Calculations on barium bismuth tantalate (BaBi2Ta2O9) (I4/mmm) with HSE06 yield a theoretical minimum direct band gap of 3.89 eV.
With HSE06, we obtain for baddeleyite-type lutetium oxyfluoride a theoretical minimum direct band gap of 6.60 eV.
With HSE06, we obtain for CdBe2Se3 (Cmc21) a theoretical minimum direct band gap of 3.43 eV.
With r2SCAN, we obtain for K2NdAs5O15 (Cc) (remark: 4f levels left out) a theoretical minimum direct band gap of 3.97 eV.
Calculations on TaNbO4 (P21) with HSE06 yield a theoretical minimum direct band gap of 1.49 eV.
Calculations on wurtsalt ZnZrN2 with HSE06 yield a theoretical minimum direct band gap of 3.96 eV, a ρ of 6.26 g cm⁻³ and a decomposition energy (negative if stable) of -37 meV per atom.
Calculations on Dy3CrO6 (R-3) with HSE06 (remark: 4f levels left out) yield a theoretical minimum direct band gap of 5.03 eV.
Calculations on ScAlCO (P63mc) with r2SCAN yield a theoretical minimum direct band gap of 2.68 eV.
With HSE06, we obtain for Cd3TeS2 (Cc) a theoretical minimum direct band gap of 1.65 eV.
Calculations on Al2Ge2O7 (C2/c) with r²SCANh yield a theoretical minimum direct band gap of 5.47 eV, a ρ of 4.13 g cm⁻³ and a decomposition energy (negative if stable) of 29 meV per atom.
Calculations on ZnCrF6 (R-3) with r²SCAN+U yield a theoretical minimum direct band gap of 1.09 eV.
Experiment gives HfS3 (P21/m) a density of 5.7 g/cm³. Experiment gives HfS3 (monoclinic ZrSe3-type, P21/m) a smallest direct gap of 2.3 eV (nanostructure, UV-vis-NIR absorption). With HSE06+D3, we obtain for hafnium trisulfide (HfS3) (P21/m) a theoretical minimum direct band gap of 1.97 eV, a ρ of 5.83 g cm⁻³ and a decomposition energy (negative if stable) of -75 meV per atom.